[DFT-LDA] MoTe2, sheet, +2% biaxial strain in its plane: average distance from each atom to its closest neighbor = 2.694 Å, thickness between the outermost atoms = 3.531 Å, minimum distance from Te to its nearest neighbors = 2.694 Å, maximum first-shell bond length around tellurium = 2.694 Å
[hybrid DFT (HSE06)] ordered Hf0.5Ti0.5S2 (No. 164): computed band gap = 0.9 eV
[PBE+D3(BJ)] Ca2H2ClBr (No. 99), -2% biaxial strain in the (001) plane: static relative permittivity = 8
[DFT-LDA] MoSSe (No. 187): computed smallest valence-to-conduction band gap at the same k-point = 0.972 eV
[PBE+D3(BJ)] HfSnP2Cl2 (Pm): formation energy from the elements = -0.8 eV atom⁻¹
[PW91] 2H-CuInO2 (No. 194): formation energy from the elements = -1.1 eV atom⁻¹
[PBE+D3(BJ)] ordered In0.5Ga0.5Se0.5S0.5 (No. 156), at 2 GPa: mean atomic volume = 24 Å3/atom
[DFT (PBEsol)] BaSr2Ti3O9 (barium strontium titanium oxide) (No. 164), +2% biaxial strain in the (11-20) plane: average of the two in-plane principal stresses (tension taken as positive) = 6.985 GPa
[PET-OMat-S (machine-learned potential)] Nb-Ru compound NbRu (No. 123), at 5 GPa: mean atomic volume = 16 Å3/atom [expt.: NbRu (P4/mmm) at ambient pressure: volume 15.88 Å³/atom (diffraction)]
[PET-OMAD-S+D3(BJ) (machine-learned potential)] In2AlAsSb2 (Imm2), +3.6% biaxial strain in the (100) plane: mean atomic volume = 31 Å3/atom
[r2SCAN+rVV10] AgGaSeTe (No. 8): electronic density of states near the Fermi level (within about 0.2 eV) = 0.358 states/eV per atom, Fermi velocity averaged over the Fermi surface = 6.683 10⁵ m/s
[PET-OMat-S+D3(BJ) (machine-learned potential)] wurtzite InSb (remark: without LO-TO splitting): highest optical phonon frequency at Γ = 171 cm-1 [expt.: InSb (zincblende, F-43m): highest zone-centre phonon 179.6 cm⁻¹ (300 K, polarized micro-Raman)]
[DFT (PBEsol)] Ca2Pd2Ge (calcium palladium germanide) (No. 43), +1% biaxial strain in the (100) plane, other dimensions held: average distance from each atom to its closest neighbor = 2.711 Å, minimum distance from Ge to its nearest neighbors = 2.489 Å, maximum first-shell bond length around germanium = 2.519 Å
[DFT (PBEsol)] TiWN2 (titanium tungsten nitride) (No. 187): lattice parameter a = 2.867 Å, c lattice constant = 5.423 Å, theoretical density = 11.17 g/cc, average distance from each atom to its closest neighbor = 2.130 Å, minimum distance from N to its nearest neighbors = 2.119 Å, maximum first-shell bond length around nitrogen = 2.160 Å
[SevenNet-0 (machine-learned potential)] AlSb (aluminum antimonide) (No. 194): ΔE relative to the WZ phase = 198.1 meV atom⁻¹
[DFT (PBE)] NbPtSi2 (niobium platinum silicide) (No. 123): electronic density of states near the Fermi level (within about 0.4 eV) = 0.527 states/eV per atom